First-principles data

Compound & Space group & Case & Theory & Calculated minimum direct energy gap [eV] & experiment \\
\hline
LiZnN & F-43m & +1.6% biaxial strain in the (110) plane & HSE06@PBE & 1.734 & unstrained LiZnN (F-43m): band gap 1.91 eV (at an unstated temperature) \\
Ca2 O6 Si1 Ti1 & No. 123 & +1% axial strain in the [110] direction & DFT (PBEsol) & 2.386 & - \\